First-principles data

GFN1-xTB (tight binding) gives skippenite (Bi<sub>2</sub>Se<sub>2</sub>Te) an average volume per atom of 27 Å3/atom. Measurements on Bi2Se2Te (R-3m) find a volume of 29.43 Å³/atom (diffraction). DFT (PBEsol) gives MgBeZn2Se4 [Aem2] a hole effective mass (harmonic mean over directions) of 0.350 m_0 and a total-energy difference E − E(ordered I-42m) of 8.169 meV atom⁻¹. DFT (PBEsol) gives tetragonal Nb<sub>4</sub>N<sub>3</sub> (under uniaxial strain of +1.5% in the [110] direction, other dimensions fixed) a N(E) within ~0.2 eV of E<sub>F</sub> of 0.416 states/eV per atom, an E<sub>strain</sub> of 3.844 meV atom⁻¹ and a uniaxial stress σ (positive in tension) of 7.281 GPa. PBEsol+SOC predicts that Mn1 Ru2 Y2 [No. 71] has a magnetization M of 0.7 μ_B/atom. r2SCAN meta-GGA gives ordered CaAl<sub>1.5</sub>Ga<sub>2.5</sub> [No. 38] ((010) biaxial strain, ε = +1%) a N(E) within ~0.2 eV of E<sub>F</sub> of 0.208 states/eV per atom, an E<sub>strain</sub> of 1.416 meV atom⁻¹ and a mean biaxial stress (tension positive) of 1.160 GPa. rVV10 predicts that NbPt4Se8Te2 [P3m1] (+2.4% biaxial strain in the (0001) plane) has an average volume per atom of 24 Å3/atom. DFT (PBEsol) gives Cu2 Ge1 Se3 Te1 Zn1 [No. 8] (fixed Cu<sub>2</sub>ZnSnSe<sub>3</sub>Te cell) a N(E) within ~0.2 eV of E<sub>F</sub> of 0.105 states/eV per atom. MACE-MPA-0 (machine-learned potential) gives Ag4 In2 Sb1 Sn1 [No. 6] (remark: doubtful: it relaxed to a cell whose proportions differ from the given one's by over 8%) a bulk elastic modulus of 51 GPa. r2SCAN meta-GGA gives Ir2 Ni1 Se4 [No. 12] (uniaxial strain ε = -1.6% along [001]) a N(E) within ~0.2 eV of E<sub>F</sub> of 0.690 states/eV per atom. rVV10 gives TiZrVTe6 [Cm] (+0.8% biaxial strain in the (001) plane) a N(E) within ~0.2 eV of E<sub>F</sub> of 0.641 states/eV per atom, an electron spin polarization in an energy window around E<sub>F</sub> of 60.27 %, a largest local magnetic moment (spin contribution) of 1.598 μ_B, an E<sub>strain</sub> of 0.817 meV atom⁻¹ and a mean biaxial stress (tension positive) of 0.506 GPa. r2SCAN+D3(BJ)-ATM gives Sn2Zn3Te2O3 [P1] an average volume per atom of 21 Å3/atom. DFT (PBEsol) gives Cs2RbKCd4P4 [C2/m] (+2% biaxial strain in the (010) plane) an E<sub>strain</sub> of 4.196 meV atom⁻¹ and a mean biaxial stress (tension positive) of 1.194 GPa.